Experiment gives WS2 (single layer, P63/mmc) a hole mass of 0.4 m_e (monolayer, film, 110 K, ARPES). At the rev-vdW-DF2 level, WS2 in P-6m2 (at 4.5 GPa) shows a hole mass (harmonic mean over directions) of 0.809 m_e.
At the DFT (PBEsol) level, Ba5Si in P4/mmm shows a calculated band gap of 0.00 eV.